Computed values

r2SCAN+DMFT at 600 K with U = 4.1 eV and a fixed double counting run on orthorhombic Ti10Ga3Sb3 (Fmm2, No. 42), u: 4.1, double counting: fixed, bands: r2scan, kelvin: 600 finished: smaller of the magnetic-ion shares of the valence and conduction band edge states in DMFT, taken as 0 when no gap exists or a wide band sets it = 0.00 %
r²SCAN run on rhombohedral CoAl3O6 (R3, No. 146) finished: formation energy = -2.79 eV atom⁻¹
the RPA on formation and cohesion (on r2SCAN's orbitals) run on tetragonal SiAs4Se8 (P-4, No. 81) finished: RPA formation energy = -0.20 eV atom⁻¹, cohesive energy in the random-phase approximation = 2.87 eV atom⁻¹
G0W0 with the Wannier-Mott model (from r2SCAN) run on tetragonal Zn2SnS4 (I-42m, No. 121) (remark: with the binding by the Wannier-Mott model) finished: theoretical optical energy gap from BSE on top of G0W0 = 3.19 eV, lowest zero-momentum exciton energy E_X (G0W0/BSE) = 3.19 eV
r2SCAN+U+rVV10 run on monoclinic V(BF4)2 (C2/m, No. 12) finished: formation energy = -3.00 eV atom⁻¹
r²SCAN run on orthorhombic V2MnGa (Immm, No. 71) finished: total magnetic moment per atom = 0.00 μB/atom
r²SCAN run on hexagonal TiReSi (P-62m, No. 189) finished: bulk modulus = 238 GPa
r2SCAN+rVV10 run on Au2SnSeS2 (Cmc21) finished: bulk modulus = 24 GPa
r²SCAN run on orthorhombic CsYMnSe3 (Cmcm, No. 63) finished: formation energy = -1.70 eV atom⁻¹
r2SCAN+rVV10 run on tetragonal KCdAs (P4/nmm, No. 129), (001) facet finished: E_vac − E_VBM = 1.95 eV
HSE run on monoclinic Sr9Cu2Cd4O14 (C2/m, No. 12) finished: theoretical minimum direct band gap = 2.98 eV, crystallographic density D_x = 5.35 g/cc, formation energy with respect to competing phases = 41 meV per atom
HSE run on hexagonal LiIO4·3H2O (P63mc, No. 186) finished: theoretical minimum direct band gap = 4.41 eV, theoretical SOC-corrected band gap = 4.39 eV
AFQMC on cohesion (against r2SCAN) run on orthorhombic GaAl2N3 (Cmc21, No. 36) finished: auxiliary-field quantum Monte Carlo correction to the cohesive energy = 0.06 eV atom⁻¹
r2SCAN+U run on triclinic FeZrF6 (P-1, No. 2) finished: theoretical E_gap = 3.21 eV
r²SCAN run on cubic Cr2Re (Fd-3m, No. 227) finished: crystallographic density D_x = 12.98 g/cc, formation energy with respect to competing phases = 192 meV per atom, E_coh = 4.65 eV atom⁻¹, density of states at the Fermi level = 1.03 per eV per atom
r²SCAN run on orthorhombic Ti5Rh (Cmcm, No. 63) finished: shear modulus = 44 GPa, E-modulus = 119 GPa
PBEsol+DMFT at 600 K, paramagnetic run on trigonal Zn4CoO5 (P3m1, No. 156) finished: largest DMFT instantaneous local moment m_inst along the spin quantisation axis = 2.88 μB, largest persistent on-site moment along one axis in the paramagnetic DMFT solution = 2.86 μB, paramagnetic DFT+DMFT gap = 1.9 eV [lab value: Zn0.8Co0.2O (alloy, wurtzite, P63mc): band gap 3.17 eV (nanostructure, UV-Vis absorption)]
r²SCAN run on monoclinic ZrFe5Si3 (P21/m, No. 11) finished: crystallographic density D_x = 6.55 g/cc, formation energy with respect to competing phases = 16 meV per atom, E_coh = 5.17 eV atom⁻¹, density of states at the Fermi level = 0.45 per eV per atom
r²SCAN run on MgZn2Te3 (Cc), (010) surface, another cut finished: γ_surf = 0.35 J m⁻²
HSE run on chalcopyrite AgGaSe2 finished: theoretical minimum direct band gap = 1.40 eV, theoretical SOC-corrected band gap = 1.35 eV [lab value: band gap 1.8 eV (chalcopyrite, 298 K)]
r²SCAN run on Y2TiWO8 (C2) finished: crystallographic density D_x = 6.22 g/cc, formation energy with respect to competing phases = -12 meV per atom, E_coh = 6.97 eV atom⁻¹
r²SCAN run on Zr3Cu4Ge4 (Immm) finished: total magnetic moment per atom = 0.00 μB/atom
r²SCAN run on PbMgO3 (R3c) finished: crystallographic density D_x = 7.70 g/cc, formation energy with respect to competing phases = -11 meV per atom, E_coh = 4.40 eV atom⁻¹
r²SCAN run on Cr3Si-type V3Ge (remark: the magnetic order is undecided) finished: total magnetic moment per atom = 0.12 μB/atom
r²SCAN run on monoclinic Ag3Hf2F14 (C2/m, No. 12), (112) facet finished: γ_surf = 0.44 J m⁻²
DFT (HSE06) run on monoclinic CuO (C2/c, No. 15) finished: HSE06 band gap before the G0W0 quasiparticle correction = 2.46 eV
r²SCAN run on YAlO3 perovskite finished: cell volume per atom = 10.2 Å3/atom [lab value: YAlO3 (P63/mmc): volume 12.34 Å³/atom (diffraction)]
AFQMC on cohesion (against r2SCAN) run on β-Mg2P2O7 (C2/m, No. 12) finished: auxiliary-field quantum Monte Carlo correction to the cohesive energy = -0.03 eV atom⁻¹
r²SCAN run on α-Sn2P2O7 (P21/c, No. 14) finished: total magnetic moment per atom = 0.00 μB/atom
an independent-particle absorption spectrum (r2SCAN+rVV10, shifted to HSE06's gap) run on orthorhombic SrICl (Pnma, No. 62), gap: HSE06, wavelength: 589, thickness: 500 finished: theoretical optical absorption edge minus bandgap = 0.11 eV, optical constant n at 589 nm = 1.88, optical birefringence at 589 nm = 0.017
r²SCAN run on hexagonal MgGa2 (P63/mmc, No. 194) finished: cell volume per atom = 18.4 Å3/atom [lab value: volume 19.01 Å³/atom (diffraction)]
diffusion Monte Carlo on cohesion (with LDA's fixed nodes, against r2SCAN) run on olivine-type Mg2SiSe4 finished: DMC correction to the cohesive energy = -0.01 eV atom⁻¹